Calculated properties

Q: What does r²SCAN-L give for tetragonal CaCrRh$_2$ [No. 123]?
A: The mean atomic volume is 17 Å^3/atom.

Task: estimate the EAM (force field) result for cubic TaNiAgAl [No. 216].
Answer: mean atomic volume 16 Å^3/atom

In the lab, unstrained Nb3Sn (Pm-3n) shows a volume of 18.33 Å³/atom (diffraction).
Q: What does HSE give for cubic niobium-tin ((110) biaxial strain, ε = -2%)?
A: The mean atomic volume is 18 Å^3/atom.

Q: What does GGA-PBEsol give for orthorhombic CaIrGaSn [No. 36] (external pressure of 2 GPa)?
A: The mean atomic volume is 20 Å^3/atom.

Q: What does PET-OMat-S (machine-learned potential) give for tetragonal LaAgGa$_2$Al [No. 119]?
A: The mean atomic volume is 21 Å^3/atom.

Q: What does r²SCAN give for rhombohedral KInI$_3$ [No. 146]?
A: The mean atomic volume is 45 Å^3/atom.

Task: estimate the PET-OMat-S (machine-learned potential) result for Zr3ScPt4Pd8 [I4/mmm].
Answer: mean atomic volume 16 Å^3/atom

Task: estimate the r²SCAN result for LiRhSe2 [P-3m1] (at 4 GPa).
Answer: mean atomic volume 17 Å^3/atom

Q: What does r²SCAN+D3(BJ) give for orthorhombic carbon tetraiodide [No. 36]?
A: The mean atomic volume is 39 Å^3/atom.

Q: What does HSE give for trigonal Na$_2$BePbP$_2$ [No. 156] ((0001) biaxial strain, ε = -1%)?
A: The mean atomic volume is 22 Å^3/atom.

Q: What does rVV10 give for triclinic HfTiTe$_4$ [No. 2]?
A: The mean atomic volume is 30 Å^3/atom.

Task: estimate the DFT-LDA result for monoclinic CCl$_3$F$_3$Ge [No. 12].
Answer: mean atomic volume 19 Å^3/atom

Experiment gives unstrained CaTiO3 (I4/mcm) a volume of 11.76 Å³/atom (298 K, diffraction).
Task: estimate the PET-OMat-S (machine-learned potential) result for tetragonal CaTiO3 [I4/mcm] (-1.5% uniaxial strain along [001]).
Answer: mean atomic volume 11 Å^3/atom

Q: What does PET-OMAD-S (machine-learned potential) give for orthorhombic LiAgCu$_4$Ga$_2$S$_8$ [No. 38] ((010) biaxial strain, ε = -2%)?
A: The mean atomic volume is 18 Å^3/atom.

Q: What does MACE-MPA-0 (machine-learned potential) give for rhombohedral Mn$_2$Pd$_4$InP [No. 166]?
A: The mean atomic volume is 16 Å^3/atom.

As measured, unstrained C5H3I2N (Fmm2) has a volume of 16.30 Å³/atom (148 K, diffraction).
Q: What does r²SCAN+D3(BJ) give for orthorhombic C$_5$H$_3$I$_2$N [No. 42] (+0.75% uniaxial strain parallel to [100])?
A: The mean atomic volume is 16 Å^3/atom.

In the lab, unstrained TiAu (Pm-3m) shows a volume of 17.23 Å³/atom (diffraction).
Q: What does GGA-PBEsol give for B19 TiAu [Pmma] (-0.75% uniaxial strain along [010])?
A: The mean atomic volume is 16 Å^3/atom.

Q: What does vdW-DF2 give for trigonal diniobium carbide [No. 164] ((11$\bar{2}$0) biaxial strain, ε = +1%)?
A: The mean atomic volume is 15 Å^3/atom.

Task: estimate the PET-OMat-S (machine-learned potential) result for trigonal PtCoCu$_2$Al$_6$ [No. 156].
Answer: mean atomic volume 15 Å^3/atom

Task: estimate the r²SCAN result for tetragonal Li$_2$CaAsP [No. 107].
Answer: mean atomic volume 18 Å^3/atom

Q: What does PET-MAD-S 1.6 (machine-learned potential) give for orthorhombic Ti$_3$MoAl$_2$ [No. 65] ((100) biaxial strain, ε = +1.5%)?
A: The mean atomic volume is 16 Å^3/atom.

Q: What does PET-OMAD-S (machine-learned potential) give for monoclinic Re$_2$GaC [No. 12]?
A: The mean atomic volume is 12 Å^3/atom.

Task: estimate the DFT-LDA result for orthorhombic C$_2$H$_2$N$_2$O [No. 62] (external pressure of 4 GPa).
Answer: mean atomic volume 9 Å^3/atom

Task: estimate the GGA-PBEsol result for monoclinic Be$_2$Si$_2$SbAs$_3$ [No. 5].
Answer: mean atomic volume 20 Å^3/atom

Q: What does PET-OMat-S (machine-learned potential) give for monoclinic Ir$_2$Tl$_5$ [No. 15]?
A: The mean atomic volume is 25 Å^3/atom.

Q: What does r²SCAN+D3(BJ) give for rhombohedral ScHI$_2$ [No. 160]?
A: The mean atomic volume is 24 Å^3/atom.

Q: What does GGA-PBEsol give for tetragonal CdZn$_4$O$_5$ [No. 139] ((001) biaxial strain, ε = +1%)?
A: The mean atomic volume is 11 Å^3/atom.

Task: estimate the GGA-PBEsol result for orthorhombic CoPt$_2$ [No. 71] (↑↑ spin arrangement).
Answer: mean atomic volume 14 Å^3/atom

Experiment gives LiMgPdSn (F-43m) a volume of 16.54 Å³/atom (diffraction).
Task: estimate the r²SCAN result for tetragonal LiMgPdSn [No. 129].
Answer: mean atomic volume 17 Å^3/atom

Q: What does r²SCAN give for monoclinic Cs$_2$CaZn$_2$S$_4$ [No. 12] (+2% uniaxial strain parallel to [010])?
A: The mean atomic volume is 27 Å^3/atom.

Experimentally, CO2 (Pa-3) has a volume of 14.82 Å³/atom (150 K, diffraction).
Q: What does HSE06+D3 give for CO2 [P42/mnm] (remark: doubtful: two programs disagree under rVV10)?
A: The mean atomic volume is 15 Å^3/atom.

Q: What does GGA-PBEsol give for monoclinic NbMoCu$_2$Al$_4$ [No. 5] (remark: doubtful: it relaxed to a cell whose proportions differ from the given one's by over 8%)?
A: The mean atomic volume is 14 Å^3/atom.